crystal, space group, case, functional, bulk modulus B_0 [GPa], experiment
NiCoGeSi, No. 11, -, PET-OMat-S (machine-learned potential), 155, -
SnSi5, P3m1, -, GFN1-xTB (tight binding), 76, -
AlN, Fm-3m, -, optB86b-vdW, 261, "bulk modulus = 295 GPa (powder, diamond anvil cell equation of state)"
HfTi₂CN₂, No. 156, -, PET-OMAD-S (machine-learned potential), 250, -
alpha-GeTe, -, -, DFT (LDA), 48, "bulk modulus = 38.7 GPa (rhombohedral, ceramic, 300 K, derived from ultrasonic sound velocities)"
Al₂CoRu, No. 123, -, SevenNet-l3i5 (machine-learned potential), 194, -
Co₂RhPt, No. 166, -, MACE-MPA-0 (machine-learned potential), 228, -
δ-NbN, -, in the ZrN lattice, PET-OMat-S (machine-learned potential), 192, unstrained NbN (Fm-3m): bulk modulus = 348 GPa
Hf₆C₅, No. 12, -, PET-OMAD-S (machine-learned potential), 198, -
AlIn₂P₃, No. 156, in the In₂AlAs₃ lattice, DFT-PBE, 37, -
BaPbZrNbO6, Pmmm, -, MACE-MPA-0 (machine-learned potential), 155, -
CdCl₂, No. 58, in the CaCl₂ lattice, PET-OMAD-S (machine-learned potential), 16, -
ZnSiO3, Pnma, -, MACE-MPA-0 (machine-learned potential), 233, "ZnSiO3 (ilmenite): bulk modulus = 216 GPa (K' assumed 4, static compression XRD)"
Zn₄SeS₃, No. 215, -, DFT-PBEsol, 77, -
TaPb₂FeO₆, No. 12, -, PET-OMat-S (machine-learned potential), 79, -
ZrHf₂Ta₃Sb₂, No. 6, -, SevenNet-0 (machine-learned potential), 145, -
Al₂InScN₄, No. 10, -, DFT-PBEsol, 223, -
Pt₃PdSiGe₃, No. 6, -, SevenNet-0 (machine-learned potential), 136, -
NiPtFe, No. 107, -, EAM (force field), 228, -
Co, Fm-3m, -, PBE+rVV10L, 221, bulk modulus = 187 GPa (fcc)
In₄P₂AsSb, No. 8, -, PET-MAD-S 1.6 (machine-learned potential), 56, -
SnPbSSe, No. 25, -, DFT (LDA), 52, -
GaBNAs, No. 187, -, PBE+D3(BJ), 74, -
Al5GaN6, P31m, -, PET-OMat-S (machine-learned potential), 189, -